Simulation summary

1. GaAlInScO6 in Cm, monoclinic: GGA-PBEsol ρ_calc 4.956 g/cm³, avg. NN distance r_NN 1.867 Å, lattice parameter a 12.85 Å, b-axis length 3.169 Å, cell length c 5.927 Å, lattice parameter β (conventional cell) 101.9 deg
2. CoCuAl2 in Pmn21, (100) surface, 6.2 Å film: GGA-PBEsol workfunction 4.74 eV
3. baddeleyite-type TiO2: GGA-PBEsol lattice parameter a 4.784 Å, b-axis length 4.866 Å, cell length c 5.005 Å, ρ_calc 4.624 g/cm³, avg. NN distance r_NN 1.914 Å, lattice parameter β (conventional cell) 100.0 deg; vs expt.: density 4.72 g/cm³ (akaogiite)
4. rammelsbergite (NiAs2): LDA density of electronic states g(E) within roughly 0.4 eV on either side of the Fermi level 0.343 states/eV per atom
5. MgO, (10-10) film, about 14 Å thick, with Ni for the outermost Mg: GGA-PBEsol workfunction 5.55 eV
6. HgZn2Te3 in P3m1, (11-20) surface, 8.8 Å film: HSE06@PBE ionization potential 5.54 eV
7. TaCu2LaBa2O8 in P4/mmm, tetragonal, neutral tantalum on the copper site (TaCu), 28-atom cell, chemical potentials of the pure elements: PET-OMAD-S (machine-learned potential) defect formation energy -5.14 eV
8. rhombohedral BiI3 in R-3, rhombohedral, two-dimensional structure, layer count 3: HSE06@PBE calculated band gap E_g 3.06 eV; vs expt.: BiI3 (6-layer polytype, R-3): band gap 2.8 eV (film, 1 layer, scanning tunnelling spectroscopy)
9. PdNiSi4 in R-3m, neutral Ni vacancy, 24-atom cell, from the pure elements: MACE-MPA-0 (machine-learned potential) (remark: doubtful: it relaxed to a cell whose proportions differ from the given one's by over 8%) defect formation energy 1.91 eV
10. Zn4CdMgO6 in P3m1, trigonal: SevenNet-0 (machine-learned potential) bulk modulus 119 GPa
11. NbTaY2O8 in C2, monoclinic, neutral hydrogen at an interstitial site (H_i), 24-atom supercell: SCAN total magnetic moment per cell 1 μB, maximum local spin moment 0.808 μB
12. NbNaSeS(11-20) slab in P-6m2, hexagonal, t_film = 8.5 Å: GGA-PBE (remark: doubtful: it includes the strain energy of another functional's geometry) E_surf 1.10 J/m2
13. Ga4Te2SeS in P3m1, trigonal, gallium-site tin (SnGa) (site 4 of 4), 1/16 substitution: PBE+D3(BJ) (remark: doubtful) calculated maximum gap around the Fermi energy 0.216 eV
14. TaW in Cmmm, (010) surface, 18.5 Å film: GGA-PBEsol calculated band gap E_g 0.00 eV
15. 2H-VS2 in P63/mmc, sheet, 2 layers: vdW-DF density of electronic states g(E) within roughly 0.2 eV on either side of the Fermi level 0.280 states/eV per atom, spin polarization near E_F -33.04 %, maximum local spin moment 0.886 μB
16. LiNaSb2Se4(010) slab in Cm, monoclinic, t_film = 14.3 Å: HSE06@PBE calculated band gap E_g 0.58 eV